{"compound": "ordered Nb3Al0.5Ga0.5", "space_group": "Pm-3", "system": "1/1 SL", "method": "BLYP", "calculated band gap [eV]": 0.00}
{"compound": "In2AlGaO6", "space_group": "R3", "method": "PBE", "mean electron mass [electron masses]": 0.22}
{"compound": "MgSiO3", "space_group": "C2/m", "method": "PBE", "remark": "doubtful", "hole mass (harmonic mean over directions) [m_e]": 6.018}
{"compound": "InGaPBi", "space_group": "P3m1", "method": "PBE+D3(BJ)", "density of states within about 0.4 eV of the Fermi level [states/eV per atom]": 0.309}
{"compound": "BiSbSeTe2", "system": "sheet, bilayer, parallel stacking, Te over Se", "method": "PBE+D3(BJ)", "binding energy of the two layers [J/m²]": 0.433}
{"compound": "ordered PtSe0.5Te0.5", "system": "sheet, bilayer, parallel stacking, Se over Pt", "method": "PBE+D3(BJ)", "lattice constant a [Å]": 3.836, "mean distance to the nearest neighbour [Å]": 2.529, "height between the outermost atoms [Å]": 10.85, "spacing of the two layers' centres [Å]": 6.875}
{"compound": "PdNiSe4", "space_group": "P2/m", "method": "r2SCAN", "density of states within about 0.4 eV of the Fermi level [states/eV per atom]": 0.402}
{"compound": "rhombohedral BiAlO3", "space_group": "R3c", "method": "SevenNet-0 (machine-learned potential)", "volume [Å³ per atom]": 11.3}
{"compound": "marcasite-type osmium diphosphide", "method": "PBEsol", "volume [Å³ per atom]": 14.6, "experiment": "volume = 14.45 Å³/atom (120 K, diffraction)"}
{"compound": "Ni", "space_group": "Fm-3m", "method": "PBE", "volume [Å³ per atom]": 10.9, "experiment": "volume = 10.94 Å³/atom (293 K, diffraction)"}
{"compound": "bismuth trisulfide", "system": "sheet, 2L, parallel orientation, S eclipsing S", "method": "PET-MAD-S 1.6+D3(BJ) (machine-learned potential)", "binding energy of the two layers [J/m²]": 0.156}
{"compound": "MgCdZn2O4", "space_group": "P4/mmm", "system": "1/1 SL", "method": "SevenNet-l3i5 (machine-learned potential)", "volume [Å³ per atom]": 11.1}
{"compound": "WMoSe2S2", "space_group": "P-6m2", "system": "2/2 SL", "method": "LDA", "hole mass (harmonic mean over directions) [m_e]": 0.735}
{"compound": "hexagonal InGaO3", "space_group": "P63/mmc", "method": "MACE-MPA-0 (machine-learned potential)", "energy of formation [eV per atom]": -1.88}
{"compound": "Ni3Sn2Sb2", "space_group": "Cm", "method": "PBE", "density of states within about 0.4 eV of the Fermi level [states/eV per atom]": 0.425}
{"compound": "Cd2MnNiO4", "space_group": "P3m1", "system": "2 + 2 superlattice", "method": "optB88-vdW", "remark": "not the ground state", "net moment [μB per atom]": 0.84}